DFT results

SCAN+rVV10 predicts that ordered Na0.5K0.5F (space group R-3m) has an average volume per atom of 14.8 Å3/atom. HSE predicts that Pb4Sn2SiO8 (space group I-4m2) has a computed bandgap of 2.46 eV. HISS+SOC predicts that CuRu5MoW (space group Amm2) (at the lattice parameters of WMoRu5Ag) has a computed bandgap of 0.00 eV. GGA-PBEsol gives MoAlSiN (space group P63mc) a ΔHf of -0.11 eV atom⁻¹. PBEsol+SOC gives NiIrMnV (space group Pmmm) (-1% strain applied along the [100] axis) (remark: doubtful) a N(E) within ~0.2 eV of EF of 0.941 states/eV per atom, a max. atomic spin moment ms of 2.439 μB and a magnitude of the largest atomic orbital magnetic moment of 0.033 μB. HSE predicts that ordered RuGa0.5Al0.5 (space group P4/mmm) (remark: doubtful: it includes the strain energy of another functional's geometry) has a ΔHf of -0.63 eV atom⁻¹. r²SCAN gives Ru2O3 (space group Immm) an average volume per atom of 11.1 Å3/atom. LDA predicts that MgSO4 (space group Cmcm) has an average volume per atom of 10.6 Å3/atom. In experiments on MgSO4 (Cmcm), the volume is 11.03 Å³/atom (300 K, diffraction).